DFT results

| formula | symmetry | case | theory | remark | result | experiment |
|---|---|---|---|---|---|---|
| Sc3Ni2Ag | P4/mmm | - | PBEsol+DMFT | - | largest lasting moment of a d shell in the paramagnet 0.065 μB; largest instantaneous moment of a d shell 1.017 μB; mass enhancement of the quasiparticles 1.107 | - |
| C5H5NO3 | Pnma | at 2 GPa | Hartree-Fock | - | theoretical band gap 11.53 eV | - |
| La2Ni2Au | Cmmm | - | PBEsol+DMFT | - | largest lasting moment of a d shell in the paramagnet 0.083 μB; largest instantaneous moment of a d shell 1.001 μB; mass enhancement of the quasiparticles 1.179 | - |
| C12H4N4S3 | Pna21 | at 4.5 GPa | r2SCAN+D3(BJ) | - | volume 10.2 Å³/atom | C12H4N4S3 (Pna21) at ambient pressure: volume = 12.41 Å³/atom (173 K, diffraction) |
| Fe2Ni | P-3m1 | -2% biaxial strain in the (11-20) plane | PBEsol | - | lattice constant a 3.914 Å; lattice constant c 2.368 Å; density 8.868 g/cm³; mean distance to the nearest neighbour 2.353 Å; shortest distance from Fe to its first shell of neighbours 2.345 Å; longest distance from Fe to its first shell of neighbours 2.446 Å | - |
| t-LaVO4 | - | - | PBEsol | - | theoretical smallest direct gap 3.036 eV | - |
| Rh5Ag3 | Pmm2 | - | revTPSS | - | density of states within about 0.2 eV of the Fermi level 1.414 states/eV per atom | - |
| Mn2Mg5Ga | Pbam | - | r²SCAN | - | density of states within about 0.4 eV of the Fermi level 0.474 states/eV per atom; spin polarisation near the Fermi level -29.91 %; largest spin moment on one atom 4.163 μB | - |
| MoZrN2 | P-6m2 | - | PBEsol | - | energy of formation -1.07 eV/atom | - |
| Nb4GaC3 | P63/mmc | +1.6% biaxial strain in the (0001) plane | r²SCAN | - | density of states within about 0.4 eV of the Fermi level 0.309 states/eV per atom; energy relative to the unstrained cell 9.003 meV/atom; mean in-plane stress, positive in tension 6.981 GPa | - |
| GdSiO | R-3m | - | HSE06 | doubtful: it includes the strain energy of another functional's geometry | energy of formation -2.22 eV/atom | - |
| Lu2SiSe | R-3m | - | HISS | - | bulk modulus 72 GPa | - |
| CoPt2 | Immm | spins up-down-up-down | PBEsol+SOC | - | net moment 0.00 μB/atom | - |
| NpN2 | Fm-3m | - | PBEsol+SOC | doubtful | net moment 0.01 μB/atom | - |
| Ba2RhZnSe6 | Fm-3m | - | HSE06 | - | net moment 0.30 μB/atom | - |
| C2H4N2S2 | P21/c | at 4 GPa | DD-r2SCANH | - | theoretical band gap 3.78 eV | - |
| ZrHfGaC | P3m1 | on the lattice of ZrNbGaC | HSE06 | - | density of states within about 0.4 eV of the Fermi level 0.261 states/eV per atom | - |
| Mg6OsS6O2 | I4/mmm | - | rVV10 | - | net moment 0.13 μB/atom | - |
| CrPt2Al | P4/mmm | - | PBEsol | - | density of states within about 0.4 eV of the Fermi level 0.487 states/eV per atom; shear modulus (Hill average) 98.45 GPa; Young's modulus (Hill average) 254.0 GPa; highest zone-centre vibration of the computed cell 294.5 cm⁻¹; largest spin moment on one atom 3.213 μB; Poisson's ratio (Hill average) 0.290 | - |
| HfAl8 | I4/mmm | - | LDA (VWN) | - | density of states within about 0.2 eV of the Fermi level 0.457 states/eV per atom | - |
| Li2NiPbO4 | P2/m | - | r²SCAN | - | theoretical band gap 0.98 eV | - |
| Hf4Ru8SnGe3 | Pm-3m | - | r2SCAN-L | - | energy of formation -0.62 eV/atom | - |
| Sc2NiCu2 | I4/mmm | - | LDA | doubtful: it includes the strain energy of another functional's geometry | energy of formation -0.34 eV/atom | - |
| Ca3LaS4 | Cmmm | - | LAK | - | density of states within about 0.2 eV of the Fermi level 0.259 states/eV per atom | - |